| Crystal | Space group | Method | Result | experimental value |
|---|---|---|---|---|
| LuThSb₂Te₂ | #99 | r²SCAN+rVV10, for the best-conducting or the mean polarisation | lowest plasmon excitation energy (polarization-averaged or polarized along the best-conducting direction) 15.97 eV | - |
| Ni₂CrSbO₆ | #146 | r²SCAN+U | electron density-of-states effective mass 0.28 m_e; minimum energy separation to the next conduction band for states near the CBM 1.95 eV; m*e along the lightest axis 0.41 m_e; m*e along the heaviest axis 0.56 m_e; CB to CB+1 separation ΔE at the CBM k-point 2.06 eV; m*_DOS,h 7.42 m_e | - |
| Mn₂SnSeS₃ | #38 | r²SCAN+rVV10 | net magnetic moment μ 0.00 μB per atom | - |
| AgBiSeS | #9 | r²SCAN+D4 | net magnetic moment μ 0.00 μB per atom | - |
| NaLuO2 | R-3m | HSE06 | calculated smallest direct gap 5.69 eV | - |
| RaPb₂Bi₂Sb₂ | #166 | r²SCAN with spin-orbit coupling | E_inv (r2SCAN, negative for inverted bands) -0.93 eV | - |
| ZrV₂H₆ | #139 | r²SCAN | net magnetic moment μ 0.00 μB per atom | - |
| Mn₂FeNiCu | #65 | r²SCAN | theoretical density 7.66 g/cm3; cohesive energy per atom 3.94 eV atom⁻¹; DOS at the Fermi level 0.624 per eV per atom | - |
| Li₂CdZnF₆ | #146 | r²SCAN | net magnetic moment μ 0.00 μB per atom | - |
| LaOs₃Al₂ | #191 | GGA-PBE | theoretical density 11.81 g/cm3; formation energy with respect to competing phases 113 meV atom⁻¹; cohesive energy per atom 6.26 eV atom⁻¹; DOS at the Fermi level 1.35 per eV per atom | - |
| CaPdGa | #62 | r²SCAN | net magnetic moment μ 0.00 μB per atom | - |
| La₃Si₃F₂ | #63 | GGA-PBEsol | largest site-resolved magnetic moment 0.12 μB; net magnetization 0.03 T; magnitude of the spin polarization at the Fermi level 4 %; energy gain of the FM state over the most stable alternative spin configuration 5 meV per magnetic atom | - |
| AgBiOSe | #129 | HSE06 | calculated electronic band gap 1.08 eV | band gap 0.96 eV (powder, optical characterization) |
| PbI₄ | #166 | HSE06 | calculated electronic band gap 1.63 eV | - |
| Sc₂Se₃ | #162 | r²SCAN | net magnetic moment μ 0.00 μB per atom | - |
| Au₂O₃ | #43 | HSE06 | calculated smallest direct gap 2.85 eV; calculated band gap including spin-orbit coupling 2.52 eV | - |
| KAlMo₂O₈ | #164 | DD-r²SCANH with spin-orbit coupling | offset of the lowest direct gap above the band gap computed with DD-r²SCANH 0.00 eV | - |
| CaTiOF4 | Cc | GGA-PBEsol | net magnetic moment μ 0.00 μB per atom | - |
| SrRhGeH | #129 | r²SCAN | r2SCAN resistivity of a square wire of width 8 nm at 300 K 47.9 μΩ-cm | - |
| TlBaI₃ | #62 | r²SCAN+rVV10 | average volume per atom 42.3 Å3/atom | - |
| ZrBeB | Pmma | r²SCAN | theoretical density 5.22 g/cm3; cohesive energy per atom 5.84 eV atom⁻¹; DOS at the Fermi level 0.29 per eV per atom | - |
| AgLuTe2 | P3m1 | r²SCAN, of the electrons alone | index of refraction (n) 2.931; n_max − n_min 0.068 | - |
| Y₄IrI₅ | #12 | r²SCAN+rVV10 | largest intraband plasma frequency 1.80 eV; ratio of the largest to the intermediate principal plasma frequency 2.7 | - |
| AgTe₃ | #229 | optB86b-vdW | theoretical density 7.19 g/cm3; DOS at the Fermi level 0.634 per eV per atom | - |